Simulation summary

Crystal  Space group  Case  Functional  Remark  Result  experimental value
CdGa₄Sb₄Se  R3m  -  r²SCAN with independent particles and HSE06's gap  -  difference in optical absorption threshold between polarizations 0.22 eV; ε∞ (IPA) 11.62; theoretical maximum solar cell efficiency for a film 500 nm thick 26.3 %; optical absorption coefficient α at 589 nm 8.74 per μm  -
Pr₂Co₁₅Al₂  R3̄m  -  DFT (r2SCAN)  4f moments left out  maximum on-site magnetic moment 1.84 Bohr magnetons; magnetisation μ0M 1.09 T; magnitude of the spin polarisation P at the Fermi energy 47 %; min(E_non-FM) − EFM 116 meV per magnetic atom  -
Sr₃Nb₆O₁₁  P3̄m1  -  r²SCAN+rVV10  -  G 50 GPa; E-modulus 136 GPa  -
Ti4GaSn  P-6m2  -  DFT (r2SCAN)  -  E_f -0.4 eV atom⁻¹  -
Be₂GeSiN₄(210) surface  Pc  -  r²SCAN+rVV10  -  surface energy per unit area 2.5 J/m2  -
Y₂Zn₂Te  P6̄m2  -  r²SCAN+rVV10  -  G 38 GPa; E-modulus 97 GPa  -
chalcopyrite copper gallium telluride  I4̄2d  -  DFT (r2SCAN)  -  largest eigenvalue of κ_lat (r2SCAN, phonon BTE, T = 300 K) 11.86 W/mK  -
La₂Be₂O₅ (lanthanum beryllate)  C2/c  -  hybrid DFT (HSE06)  -  aa component of the lattice thermal conductivity tensor at room temperature (phonon Boltzmann equation, DFT-HSE06) 2.39 W/mK; lattice contribution to the thermal conductivity along b at room temperature (Boltzmann transport, HSE06 hybrid functional) 2.13 W/mK; c-axis lattice thermal conductivity at room temperature from the Boltzmann transport equation with HSE06 2.28 W/mK; MFP below which phonons contribute 50% of κ_lat at room temperature (HSE06, BTE) 1.8 nm; average isotopically pure lattice thermal conductivity at room temperature (BTE, HSE06) 2.27 W/mK; fraction of the scattering of heat-carrying phonons arising from four-phonon (4ph) processes in an HSE06 Boltzmann transport calculation at room temperature 21.2 %  thermal conductivity 5 W/(m K) (laser rod material)
CaScTl  Pnma  no spin  DFT (r2SCAN)  -  calculated energy gap 0.4 eV  -
WGe₂ (tungsten digermanide)  I4/mmm  (001)-oriented surface  DFT (r2SCAN)  -  surface energy per unit area 1.7 J/m2  -
CuWO₃F₂  P2₁/m  -  r²SCAN+U  -  maximum on-site magnetic moment 0.78 Bohr magnetons; magnetisation μ0M 0.00 T; min(E_non-FM) − EFM -1 meV per magnetic atom  -
1T-titanium diselenide  -  -  DFT (PBEsol)  -  volume per atom 21 Å³ per atom  volume 21.60 Å³/atom (diffraction)
Bi₂₄Nb₂O₄₁(111) surface  P222  -  DFT (r2SCAN)  perhaps lowered by a distortion  surface energy per unit area 0.5 J/m2  -
Li₂HgSiTe₄  I4̄2m  -  hybrid DFT (HSE06)  -  E_f -0.6 eV atom⁻¹  -
PtSn₄  Ccce  -  DFT (PBEsol)  -  magnetic moment 0.0 μB per atom  -
Er6C3Te2  C2/m  -  DFT (r2SCAN)  4f moments left out; the magnetic order is undecided  magnetic moment 0.1 μB per atom  -
MgHfO₃ (magnesium hafnate)  R3̄  -  hybrid DFT (HSE06)  -  volume per atom 11 Å³ per atom  -
C15 LaNi₂  -  -  DFT (r2SCAN)  -  G 31 GPa; E-modulus 85 GPa  -
MnFe₂O₄ (Mn ferrite)  Imma  -  r²SCAN+U  -  calculated lowest direct bandgap 1.41 eV  -
TlMn₂Cl₆  P3̄1m  -  r²SCAN+U+rVV10  -  volume per atom 25 Å³ per atom  -
Bi₂Ge₃O₉  P6₃/m  -  phonons at Γ and the response to a field (r²SCAN)  -  static dielectric constant εs (AMSET input) 10.8; effective polar phonon energy 49 meV  -
Pt₅Ge  C2/m  -  DFT (r2SCAN)  -  charge-current spin polarization Pj (majority spin positive) 0.00 %; ħω_p (minimum over directions) 3.43 eV; maximum directional plasma frequency ωp,max 5.73 eV; resistivity–mean free path product 11.1 10⁻¹⁶ Ω m²; ρλ figure of merit along the optimum axis 7.8 10⁻¹⁶ Ω m²; (ρλ)_max (worst axis) 17.5 10⁻¹⁶ Ω m²  -
monoclinic samaria  -  -  DFT (r2SCAN)  -  E_f -3.7 eV atom⁻¹  formation enthalpy -433.9 kcal/mol (monoclinic, 298.15 K)
Mg2HgSe3  Imm2  -  G0W0@r²SCAN, with spin-orbit coupling where it matters, at 300 K  -  G0W0 hole density-of-states effective mass 1.20 m_0  -
MgPdF₆  R3̄  -  Boltzmann equation in r²SCAN  -  ratio of coherence conductivity κc to total lattice thermal conductivity κL at room temperature (BTE with the r2SCAN functional) 3.05 %; r2SCAN Boltzmann-transport lattice thermal conductivity anisotropy (highest/lowest direction) at room temperature 1.44; lattice thermal conductivity along the least conductive direction at room temperature (BTE, r2SCAN) 9.02 W/mK; r2SCAN Boltzmann-equation mean phonon linewidth relative to frequency at room temperature 1.82 %; directionally averaged lattice contribution to the thermal conductivity at room temperature (DFT, r2SCAN) 10.33 W/mK  -
Li4CoTeO6  C2  -  r²SCAN+U, Reuss's bound at 300 K  -  r2SCAN+U Reuss bulk modulus BR at room temperature 85.6 GPa  -
SrAg₄Cd  Cmmm  -  DFT (r2SCAN)  -  root mean square Fermi velocity 9.24 10⁵ m/s; ωp (E ∥ a) 5.06 eV; unscreened plasma frequency along b 5.61 eV; plasma frequency for light polarized along c 7.61 eV  -
BaAg₂GeS₄  I4̄2m  -  hybrid DFT (HSE06)  -  calculated energy gap 1.7 eV  band gap 2.02 eV (tetragonal)
ZnInAsTe  R3m  -  Boltzmann equation in r²SCAN  -  ratio of coherence conductivity κc to total lattice thermal conductivity κL at room temperature (BTE with the r2SCAN functional) 0.57 %; r2SCAN Boltzmann-transport lattice thermal conductivity anisotropy (highest/lowest direction) at room temperature 1.24; lattice thermal conductivity along the least conductive direction at room temperature (BTE, r2SCAN) 10.14 W/mK; mode-averaged phonon linewidth normalized by frequency at room temperature with the r2SCAN meta-GGA 1.5 %; BTE-calculated mean phonon thermal conductivity κph at room temperature using the r²SCAN functional 11.77 W/mK  -
Na₂CuAs  Cmcm  -  DFT (r2SCAN)  -  ρ 3.70 g/cm³; energy relative to competing phases -30 meV/atom; cohesion energy 2.70 eV atom⁻¹  -
NiAs-type FeSb  P63/mmc  -  DFT (r2SCAN)  -  magnetic moment 0.0 μB per atom  -
Ga₂Te₃ (digallium tritelluride)  Cc  -  DFT (PBEsol)  -  highest piezoelectric coupling k² for thickness-shear vibration 0.6 %; largest thin-film transverse piezoelectric coefficient e31,f 0.16 C m⁻²; maximum piezoelectric energy-harvesting FOM (e31,f)²/(ε_0ε_r) 0.2 GPa  -